1. orthorhombic ordered YSe0.25S0.75 [Cmmm]: DFT (PBEsol) volume 21.0 Å³ per atom
2. CaMgCo2Si2 [P-3m1], at 3 GPa: PET-OMat-S (machine-learned potential) volume 15.7 Å³ per atom
3. Ti8Fe6IrPt [I4/mmm]: DFT (PBEsol) volume 13.0 Å³ per atom
4. orthorhombic SrMg2Hg6 [Immm], +1.2% (001) biaxial strain: r2SCAN meta-GGA volume 25.3 Å³ per atom
5. NiAs-type BaO [P63/mmc]: r2SCAN meta-GGA volume 20.5 Å³ per atom
6. rhombohedral C6H12N3OP [R3m], at a pressure of 8 GPa: r2SCAN+D3(BJ) volume 6.2 Å³ per atom [experiment: C6H12N3OP (R3m) at ambient pressure: volume = 7.89 Å³/atom (diffraction)]
7. orthorhombic CaAg2 [Imma], +1% (001) biaxial strain: CHGNet 0.3.0 (machine-learned potential) volume 23.9 Å³ per atom [experiment: unstrained CaAg2 (Imma): volume = 23.05 Å³/atom (diffraction)]
8. trigonal ZrTaSe2Te2 [P-3m1], at a pressure of 1 GPa: r2SCAN+D3(BJ) volume 25.4 Å³ per atom
9. tetragonal Al3Cu4 [I4/mmm], +0.5% [001] uniaxial strain: DFT (PBEsol) volume 12.8 Å³ per atom
10. tetragonal Rb2Cu2TiS4 [P42/mcm], +0.5% (001) biaxial strain: r2SCAN meta-GGA volume 23.2 Å³ per atom [experiment: unstrained Rb2Cu2TiS4 (P42/mcm): volume = 22.95 Å³/atom (153 K, diffraction)]
11. trigonal ZrSnSe2Te2 [P-3m1], -3% (0001) biaxial strain: rev-vdW-DF2 volume 27.8 Å³ per atom
12. cubic YScZnIn [F-43m]: DFT (PBEsol) volume 21.9 Å³ per atom
13. monoclinic Li5AgO4 [C2/m]: DFT (PBEsol) volume 10.1 Å³ per atom
14. monoclinic CuAgBiF8 [Cm], -2.25% [100] uniaxial strain: r2SCAN meta-GGA volume 14.4 Å³ per atom
15. tetragonal La2PO2 [I4/mmm]: r2SCAN meta-GGA volume 20.8 Å³ per atom
16. tetragonal YSi2: r2SCAN meta-GGA volume 19.2 Å³ per atom [experiment: YSi2 (P6/mmm): volume = 17.71 Å³/atom (diffraction)]
17. tetragonal NbRu5CoAl5 [I-4m2], at a pressure of 6 GPa: r2SCAN meta-GGA volume 13.1 Å³ per atom
18. tetragonal LaIr2Ga2 [P4/nmm]: DFT (PBEsol) volume 18.5 Å³ per atom
19. hexagonal BaAu2Ge [P63/mmc]: HSE06 hybrid DFT volume 26.2 Å³ per atom
20. Al3GaO4 [C2], +1% biaxial strain in the (001) plane: r2SCAN meta-GGA volume 13.0 Å³ per atom
21. monoclinic C8H6Se2 [P21/c], at a pressure of 3 GPa: DFT-LDA volume 9.7 Å³ per atom
22. orthorhombic NiCu5 [Cmmm], at a pressure of 2.5 GPa: MEAM (force field) volume 11.5 Å³ per atom
23. rhombohedral CdSe [R-3m]: r2SCAN+D3(BJ) volume 27.2 Å³ per atom [experiment: CdSe (P63mc): volume = 28.05 Å³/atom (diffraction)]
24. orthorhombic WB, -1.2% (001) biaxial strain: HSE06 hybrid DFT volume 10.1 Å³ per atom [experiment: unstrained WB (I41/amd): volume = 10.27 Å³/atom (diffraction)]
25. orthorhombic Cd2Al [Immm]: DFT (PBEsol) volume 19.9 Å³ per atom
26. rhombohedral KLi2LaI6 [R3]: MACE-MPA-0 (machine-learned potential) volume 40.1 Å³ per atom
27. triclinic C24H15NF6O8S8 [P-1]: rVV10 volume 10.5 Å³ per atom
28. rhombohedral BeZn4S5 [R3m]: r2SCAN meta-GGA volume 18.6 Å³ per atom
29. C4H8N2O2Se [P-1]: rVV10 volume 9.6 Å³ per atom
30. cubic Cs2PoI6 [Fm-3m], +4.5% (110) biaxial strain: optB88-vdW volume 50.9 Å³ per atom [experiment: unstrained Cs2PoI6 (Fm-3m): volume = 45.52 Å³/atom (diffraction)]
31. monoclinic Pb3Sb2O8 [C2/m], -3% (001) biaxial strain: rev-vdW-DF2 volume 16.1 Å³ per atom
32. LiAlSe2 [Aem2]: DFT (PBEsol) volume 23.0 Å³ per atom